Simulation summary

* LiK₂AgO₂ (I4/mmm): PET-OMat-S (machine-learned potential) G_VRH 13.11 GPa, Hill Young's modulus E_H 34.60 GPa, C11 46.67 GPa, C12 7.83 GPa, C13 12.19 GPa, C33 183.0 GPa
* B2 iron monosilicide: PBEsol G_VRH 126.2 GPa, Hill Young's modulus E_H 326.0 GPa, C11 483.3 GPa, C12 150.0 GPa, C44 104.6 GPa, Poisson's ratio (Hill) 0.292 [measured: FeSi (P213): shear modulus 116.5 GPa (ultrasonic interferometry with synchrotron X-rays), Young's modulus 312 GPa (polycrystal, 273 K, flexural resonance)]
* AgTlTe (Pnma): r2SCAN G_VRH 11.62 GPa, Hill Young's modulus E_H 31.72 GPa, Poisson's ratio (Hill) 0.364, polycrystalline longitudinal elastic wave velocity v_l 2.526 km/s, polycrystalline transverse sound velocity 1.166 km/s
* Nb₂PbC (P6₃/mmc): PET-OMat-S (machine-learned potential) G_VRH 71.13 GPa, Hill Young's modulus E_H 180.6 GPa, C11 236.2 GPa, C12 73.56 GPa, C13 91.73 GPa, C33 192.2 GPa
* B₄PAsSb₂ (Amm2): PET-MAD-S 1.6+D3(BJ) (machine-learned potential) G_VRH 107.2 GPa, Hill Young's modulus E_H 252.0 GPa, Poisson's ratio (Hill) 0.176, Vickers hardness predicted by an empirical model 16.18 GPa, polycrystalline longitudinal elastic wave velocity v_l 7.077 km/s, polycrystalline transverse sound velocity 4.439 km/s
* Pd3PtGe4 (Pm): PET-MAD-S 1.6 (machine-learned potential) G_VRH 50.65 GPa, Hill Young's modulus E_H 133.6 GPa, Poisson's ratio (Hill) 0.319, polycrystalline longitudinal elastic wave velocity v_l 4.307 km/s, polycrystalline transverse sound velocity 2.220 km/s, Debye temperature derived from elastic moduli 292.2 K
* ScIn3O6 (R3): PBEsol G_VRH 66.51 GPa, Hill Young's modulus E_H 176.7 GPa, C11 287.8 GPa, C12 152.3 GPa, C13 116.7 GPa
* YSc3P4 (Pm-3m): vdW-DF3-opt1 G_VRH 65.62 GPa, Hill Young's modulus E_H 161.2 GPa, formation energy referenced to the Fm3̄m phases of ScP and YP 42.16 meV atom⁻¹, Poisson's ratio (Hill) 0.228, polycrystalline longitudinal elastic wave velocity v_l 7.066 km/s, polycrystalline transverse sound velocity 4.192 km/s
* CuAu-ordered copper indium sulfide: PET-OMAD-S (machine-learned potential) G_VRH 23.48 GPa, Hill Young's modulus E_H 63.62 GPa, structural energy difference relative to the I4̄2d form 0.95 meV atom⁻¹, Poisson's ratio (Hill) 0.355, polycrystalline longitudinal elastic wave velocity v_l 4.638 km/s, polycrystalline transverse sound velocity 2.201 km/s
* InScGaY₂N₅ (Cm): PET-MAD-S 1.6 (machine-learned potential) G_VRH 39.91 GPa, Hill Young's modulus E_H 108.6 GPa, Poisson's ratio (Hill) 0.360, polycrystalline longitudinal elastic wave velocity v_l 5.975 km/s, polycrystalline transverse sound velocity 2.791 km/s, Debye temperature derived from elastic moduli 375.4 K
* CsCaCO₃F (P6̄m2): SevenNet-0 (machine-learned potential) G_VRH 17.55 GPa, Hill Young's modulus E_H 46.77 GPa, C11 68.35 GPa, C12 32.84 GPa, C13 35.80 GPa, C33 75.05 GPa
* Sn5GeSi3C3 (Cm): MACE-MPA-0 (machine-learned potential) G_VRH 33.49 GPa, Hill Young's modulus E_H 89.37 GPa, maximum zone-centre phonon frequency ω_max of the modelled cell 494.9 cm⁻¹, formation energy referenced to the R3m phases of Ge₂SiC and Sn₂SiC -34.11 meV atom⁻¹, Poisson's ratio (Hill) 0.334, Vickers hardness predicted by an empirical model 5.057 GPa
* LuScN2 (P3m1): PET-OMat-S (machine-learned potential) G_VRH 140.7 GPa, Hill Young's modulus E_H 336.5 GPa, C11 371.8 GPa, C12 95.75 GPa, C13 85.61 GPa, C33 380.9 GPa
* Ga₂AlNP₂ (Imm2): PET-OMat-S (machine-learned potential) G_VRH 60.55 GPa, Hill Young's modulus E_H 150.4 GPa, Poisson's ratio (Hill) 0.242, Vickers hardness predicted by an empirical model 9.144 GPa, polycrystalline longitudinal elastic wave velocity v_l 6.741 km/s, polycrystalline transverse sound velocity 3.931 km/s
* Al₄NPAs₂ (P4̄2m): PET-MAD-S 1.6 (machine-learned potential) G_VRH 57.25 GPa, Hill Young's modulus E_H 143.1 GPa, C11 148.3 GPa, C12 68.73 GPa, C13 69.35 GPa, C33 145.6 GPa
* Ag₅Sn₂ (P4/mmm): MACE-MPA-0 (machine-learned potential) G_VRH 8.48 GPa, Hill Young's modulus E_H 24.26 GPa, C11 72.23 GPa, C12 44.40 GPa, C13 59.19 GPa, C33 60.79 GPa
* Rb₂CuF₅ (P4/mmm): PBEsol (remark: not the ground state; doubtful) G_VRH 12.84 GPa, Hill Young's modulus E_H 32.91 GPa, C11 40.71 GPa, C12 6.19 GPa, C13 19.68 GPa, C33 69.95 GPa
* Ag₂TaPO₆ (P1̄): SevenNet-l3i5 (machine-learned potential) G_VRH 21.38 GPa, Hill Young's modulus E_H 56.78 GPa, maximum zone-centre phonon frequency ω_max of the modelled cell 1019 cm⁻¹, Poisson's ratio (Hill) 0.328, polycrystalline longitudinal elastic wave velocity v_l 3.725 km/s, polycrystalline transverse sound velocity 1.886 km/s
* WPt₅ (R32): EAM (force field) G_VRH 43.49 GPa, Hill Young's modulus E_H 122.7 GPa, C11 312.2 GPa, C12 218.7 GPa, C13 167.8 GPa, C33 331.3 GPa
* W₂S₅O (C2/m): PET-MAD-S 1.6 (machine-learned potential) (remark: doubtful: it relaxed to a cell whose proportions differ from the given one's by over 8%) G_VRH 24.43 GPa, Hill Young's modulus E_H 60.96 GPa, maximum zone-centre phonon frequency ω_max of the modelled cell 747.5 cm⁻¹, formation energy referenced to the P4/nmm phases of WO₃ and WS₃ 9.612 meV atom⁻¹, Poisson's ratio (Hill) 0.248, polycrystalline longitudinal elastic wave velocity v_l 4.059 km/s
* AlGa₃P₂Bi₂ (C2): PBEsol G_VRH 34.15 GPa, Hill Young's modulus E_H 86.08 GPa, maximum zone-centre phonon frequency ω_max of the modelled cell 414.8 cm⁻¹, formation energy referenced to the I4̄2d phases of Al₂PBi and Ga₂PBi 2.908 meV atom⁻¹, Poisson's ratio (Hill) 0.260, polycrystalline longitudinal elastic wave velocity v_l 4.225 km/s
* YZr2B6 (P6/mmm): MACE-MPA-0 (machine-learned potential) G_VRH 193.0 GPa, Hill Young's modulus E_H 452.8 GPa, C11 486.4 GPa, C12 66.16 GPa, C13 133.9 GPa, C33 437.6 GPa
* Ba₂Ca₂O₂SeTe (P3m1): SevenNet-0 (machine-learned potential) G_VRH 14.35 GPa, Hill Young's modulus E_H 38.65 GPa, C11 61.89 GPa, C12 34.44 GPa, C13 33.33 GPa, C33 53.41 GPa
* HfZrTi2Si2 (Cm): PET-MAD-S 1.6 (machine-learned potential) G_VRH 79.78 GPa, Hill Young's modulus E_H 195.7 GPa, Poisson's ratio (Hill) 0.227, polycrystalline longitudinal elastic wave velocity v_l 5.796 km/s, polycrystalline transverse sound velocity 3.447 km/s, Debye temperature derived from elastic moduli 438.7 K
* RbY₂TlS₄ (P6̄m2): BEEF-vdW G_VRH 24.75 GPa, Hill Young's modulus E_H 62.15 GPa, C11 80.54 GPa, C12 25.95 GPa, C13 22.89 GPa
* Hg₄SeTe₃ (Pmm2): Stillinger-Weber (force field) G_VRH 15.11 GPa, Hill Young's modulus E_H 40.69 GPa, Poisson's ratio (Hill) 0.346, polycrystalline longitudinal elastic wave velocity v_l 2.811 km/s, polycrystalline transverse sound velocity 1.362 km/s, Debye temperature derived from elastic moduli 143.2 K
* AuPSe₄ (P1̄): PET-OMat-S+D3(BJ) (machine-learned potential) G_VRH 9.25 GPa, Hill Young's modulus E_H 23.65 GPa, Poisson's ratio (Hill) 0.279
* SrSn₄Se₅ (Immm): PBEsol G_VRH 25.35 GPa, Hill Young's modulus E_H 65.60 GPa, Poisson's ratio (Hill) 0.294, polycrystalline longitudinal elastic wave velocity v_l 3.856 km/s, polycrystalline transverse sound velocity 2.083 km/s, Debye temperature derived from elastic moduli 230.1 K
* La₂Ta₃NbRu₆ (I4mm): PET-OMat-S (machine-learned potential) G_VRH 56.19 GPa, Hill Young's modulus E_H 150.0 GPa, maximum zone-centre phonon frequency ω_max of the modelled cell 233.1 cm⁻¹, Poisson's ratio (Hill) 0.335, polycrystalline longitudinal elastic wave velocity v_l 4.427 km/s, polycrystalline transverse sound velocity 2.207 km/s
* NaAgS (P6₃/mmc): PET-OMAD-S (machine-learned potential) G_VRH 14.41 GPa, Hill Young's modulus E_H 38.53 GPa, C11 100.7 GPa, C12 73.92 GPa, C13 19.56 GPa, C33 29.20 GPa
* AlInSe₂ (Cm): PBEsol (remark: doubtful: it relaxed to a cell whose proportions differ from the given one's by over 8%) G_VRH 29.41 GPa, Hill Young's modulus E_H 74.10 GPa, C11 93.06 GPa, C12 33.52 GPa, C13 29.35 GPa, C33 92.41 GPa
* LiCaTeI (R3m): PBEsol G_VRH 3.25 GPa, Hill Young's modulus E_H 9.17 GPa, C11 22.13 GPa, C12 14.89 GPa, C13 13.72 GPa